W7Re (P-4m2, No. 115) | PBEsol | formation energy 0.10 eV atom⁻¹
CdHgZnSe3 (P3m1, No. 156) | PBE (remark: doubtful: the pseudopotential, basis or grid may have caused an error; without LO-TO splitting) | highest Γ-point phonon frequency 221 1/cm
In2GaAl3N6 (Cm), -2.4% biaxial strain in the (001) plane | MACE-MPA-0 (machine-learned potential) | E(ε) − E(0) 13.50 meV/atom | ⟨σ∥⟩ (tension positive) -7.508 GPa
MnFe2Ni9 (P4/mmm, No. 123), -1.5% biaxial strain in the (110) plane | PBE | magnetic moment per atom 1.18 μ_B/atom
HfTi3Nb2N6 (P3m1, No. 156), at 6 GPa | RPBE | electronic DOS in a window of about ±0.4 eV centered on the Fermi energy 0.413 states/eV per atom
Mg2SiGeN4 (Pc, No. 7), +1.5% biaxial strain in the (010) plane | HSE06@PBE | theoretical minimum direct band gap 4.864 eV
rocksalt magnesium selenide (Fm-3m, No. 225) | PET-MAD-S 1.6 (machine-learned potential) | average volume per atom 20.5 Å³ per atom
WMo3S8 (P-6m2, No. 187) | PET-OMat-S+D3(BJ) (machine-learned potential) (remark: without LO-TO splitting) | highest Γ-point phonon frequency 462 1/cm
Zn2SSe (P-4m2, No. 115) | r2SCAN | average volume per atom 21.1 Å³ per atom
Sr2RuTiO6 (P4/mmm), +0.8% biaxial strain in the (001) plane | PBE (remark: doubtful) | maximum spin magnetic moment on a single atom 0.490 μB
GeSiCSn (P3m1, No. 156), -0.8% uniaxial strain along [11-20] | LDA | average volume per atom 17.6 Å³ per atom
cubic potassium cadmium fluoride (Pm-3m, No. 221) | PBE | average volume per atom 17.9 Å³ per atom [measured: KCdF3 (Pnma): volume = 16.13 Å³/atom (diffraction)]
InSbSe3, free-standing 2D crystal | PBEsol | theoretical bandgap 0.67 eV
LaRh2InSn (I4mm, No. 107) | MACE-MPA-0 (machine-learned potential) | formation energy -0.61 eV atom⁻¹
InGaP2 (P3m1) | PBE | bulk elastic modulus 65 GPa
ZnSiN2 (P3m1) | PET-MAD-S 1.6 (machine-learned potential) | formation energy -0.68 eV atom⁻¹